Formula & Space group & Case & experiment & Theory & Remark & Result \\
\hline
BiSbSe$_3$ & - & two-dimensional crystal & - & PET-OMat-S+D3(BJ) (machine-learned potential) & - & formation energy from the elements -0.27 eV per atom \\
rhombohedral SbAsFeGaO$_6$ & R3 & 1/1 superlattice & - & r2SCAN & not the ground state; doubtful: it includes the strain energy of another functional's geometry & formation energy from the elements -1.54 eV per atom \\
HfSeTe & - & sheet, two layers, turned 180°, Te over Te & - & LDA & - & electron work function 5.13 eV \\
trigonal YScO$_3$ & P$\bar{3}$m1 & 2/2 superlattice & YScO3 (perovskite, Pnma): density = 4.931 g/cm³ (from unit-cell volume) & PBEsol & - & crystallographic density D$_x$ 5.043 g/cm3; average nearest-neighbor distance ⟨d$_{NN}$⟩ 2.181 Å; cell parameter a 3.510 Å; c-axis lattice parameter 11.23 Å; average bond length from Y to its 7 closest atoms 2.318 Å; average bond length from Sc to its 7 closest atoms 2.239 Å \\
Y2MnNiO6 & P-6m2 & 1 + 1 superlattice & - & r2SCAN & doubtful: the k-mesh, or the interpolation on it, may be too coarse & density of states N(E) averaged over approximately E$_F$ ± 0.4 eV 0.186 states/eV per atom; spin polarization ratio near the Fermi energy 14.12 % \\
CdMgZn2Se4 & P3m1 & - & - & PBE0@PBE & - & calculated band gap E$_g$ 2.66 eV \\
hexagonal TaPbS$_2$ & P6$_3$/mmc & - & - & PET-MAD-S 1.6 (machine-learned potential) & - & formation energy from the elements -1.04 eV per atom \\
GaS & - & two-dimensional crystal, two monolayers stacked with a 180° twist, sulfur above sulfur & - & PBE+D3(BJ) & - & VBM depth below vacuum 6.09 eV \\
cubic LaAlO$_3$ & - & - & volume = 11.08 Å³/atom (diffraction) & PBE & - & cell volume per atom 11.1 Å^3/atom \\
EuGe2 & P6/mmm & - & - & MACE-MPA-0 (machine-learned potential) & - & formation energy from the elements -0.51 eV per atom \\
PtSSe & - & two-dimensional crystal, bilayer, 180° twist, Se on top of Pt & - & LDA & doubtful & EA 5.35 eV \\
monoclinic HfZrSe$_2$Te$_2$ & Cm & 1/1 superlattice & - & PBE+D3(BJ) & - & cell volume per atom 26.7 Å^3/atom \\
BiSbSe2Te & - & sheet, two layers, turned 180°, Se over Te & - & PBE0@PBE & - & calculated minimum direct energy gap 1.589 eV \\
orthorhombic SnSi$_3$ & Pmn2$_1$ & - & - & rSCAN & doubtful: it includes the strain energy of another functional's geometry & formation energy from the elements 0.12 eV per atom \\
Ba2CuO2Br & R-3m & - & volume = 25.94 Å³/atom (diffraction) & LDA & - & cell volume per atom 24.6 Å^3/atom \\
tetragonal TiVCN & P4/mmm & - & - & PET-OMat-S (machine-learned potential) & - & cell volume per atom 9.4 Å^3/atom \\
WS2 & - & sheet, two layers, turned 180°, S over W & - & PBE+D3(BJ) & - & EA 3.88 eV \\
TaS2 & - & sheet, two layers, turned 180°, S over S & - & PBE+D3(BJ) & - & electron work function 5.08 eV \\
TiWAlC & P63mc & - & - & PET-OMAD-S (machine-learned potential) & - & cell volume per atom 13.2 Å^3/atom \\
LaLuTa2O8 & P-1 & 2 + 2 superlattice & - & PBE & - & average bond length from La to its 8 closest atoms 2.488 Å \\
Na2TaNbO6 & R3 & - & - & HSE06@PBE & - & calculated band gap E$_g$ 4.70 eV \\
orthorhombic AlInGaP$_2$As & Pmm2 & 1/1 superlattice & - & PBE & - & formation energy from the elements -0.39 eV per atom \\
trigonal HfZrS$_4$ & P$\bar{3}$m1 & 1/1 superlattice & - & PBE+D3(BJ) & - & cell volume per atom 21.6 Å^3/atom \\
NbW & P4/nmm & 4 + 4 superlattice & - & PBE & - & cell volume per atom 17.0 Å^3/atom \\
CaCl$_2$ & - & two-dimensional crystal & - & r2SCAN+D3(BJ) & doubtful: it includes the strain energy of another functional's geometry & formation energy from the elements -2.72 eV per atom \\
MnFe3Pt2Co2 & Amm2 & - & - & LDA & - & density of states N(E) averaged over approximately E$_F$ ± 0.4 eV 1.185 states/eV per atom; spin polarization ratio near the Fermi energy -16.32 %; max. atomic spin moment m$_s$ 3.092 μ_B \\
tetragonal Li$_4$TiS$_4$ & I$\bar{4}$2m & - & - & PET-OMAD-S (machine-learned potential) & - & cell volume per atom 19.9 Å^3/atom \\
ZrMoGe2Si2 & Amm2 & - & - & r2SCAN+SOC & - & calculated band gap E$_g$ 0.00 eV \\
Bi2Te3 & - & sheet & - & PBE+D3(BJ) & - & formation energy from the elements -0.13 eV per atom \\
Mo2TeSSe2 & R3m & 1 + 1 superlattice & - & GW (G0W0@PBE) & - & calculated band gap E$_g$ 0.74 eV \\
InSe & - & two-dimensional crystal, 180°-twisted bilayer with Se in the hollow position & - & PBE+D3 & - & VBM depth below vacuum 5.60 eV \\
wurtzite GaSb & P63mc & - & GaSb (F-43m): formation enthalpy = -41.86 kJ/mol (298 K) & PBEsol+D3(BJ) & doubtful: it includes the strain energy of another functional's geometry & formation energy from the elements -0.06 eV per atom \\